Simulation summary

Calculations on La3 O1 Zn1 (Pm-3m) with SG4 yield a polycrystalline shear modulus in the Voigt-Reuss-Hill approximation of 37.35 GPa, a VRH Young's modulus of 94.95 GPa, an elastic constant C11 of 135.6 GPa, an elastic constant C12 of 35.94 GPa, an elastic constant C44 of 30.75 GPa and a νH of 0.271.
Calculations on O2 Sr1 (Immm) with HISS (remark: without LO-TO splitting) yield a highest optical phonon frequency at Γ of 1004 cm^-1. As measured, O2 Sr1 (I4/mmm) has a highest zone-centre phonon of 865 cm⁻¹ (powder, Raman).
With DFT (PBEsol), we obtain for B4 Hf1 Zr1 (Pmmm) a room-temperature resistivity of 4.8 μΩ cm.
Calculations on N3 W1 Y1 (Pm) (biaxial ε∥ = -1.2%, (001) plane) with DFT (r2SCAN) yield a strain-induced change in total energy of 3.713 meV per atom and a ⟨σ∥⟩ (tension positive) of -3.077 GPa.
Calculations on Ag1 S1 Sb1 (C2/m) (P = 3 GPa) with DFT (PBEsol) yield a lowest zone-center optical phonon frequency (negative if imaginary) of 39.97 cm^-1.
With r2SCAN+rVV10, we obtain for CaCu2SeS (C2/m) an E_form of -1.06 eV/atom.
With vdW-DF-C09, we obtain for Au1 Ca1 Ga1 La1 (F-43m) an elastic constant C44 of 36.30 GPa, a νH of 0.323, a longitudinal wave velocity of the polycrystalline aggregate of 3.583 km s⁻¹, a S-wave velocity of the polycrystalline material of 1.834 km s⁻¹ and a Debye temperature from elastic wave velocities of 210.7 K.
With DFT (r2SCAN), we obtain for Al2 P1 Sb1 (P3m1) (ε_[11-20] = +1.5%, uniaxial) a lowest zone-center optical phonon frequency (negative if imaginary) of 75.56 cm^-1, a mean κ_lat (T = 300 K) of 34.16 W/mK, a phonon thermal conductivity perpendicular to the c-axis at room temperature of 39.54 W/mK, a c-axis lattice thermal conductivity at room temperature of 23.41 W/mK and a direction-averaged lattice contribution to the thermal conductivity at room temperature with every element isotopically pure of 34.98 W/mK.
Calculations on Cs2SrZnBr6 (Fm-3m) with DFT (r2SCAN) (remark: without LO-TO splitting) yield a highest optical phonon frequency at Γ of 179 cm^-1.
With hybrid DFT (HSE06), we obtain for Cs4 Ge1 S6 Si1 (Cm) (P = 4 GPa) a maximum first-shell bond length around germanium of 2.275 Å and a volumetric strain of -16.59 %.
Calculations on Al1 Mg4 (Immm) with SevenNet-l3i5 (machine-learned potential) (remark: without LO-TO splitting) yield a highest optical phonon frequency at Γ of 202 cm^-1.
With DFT (LDA), we obtain for TiZnSb (P4/nmm) a mean density of states in a window of roughly ±0.2 eV centred on EF of 0.952 states/eV per atom.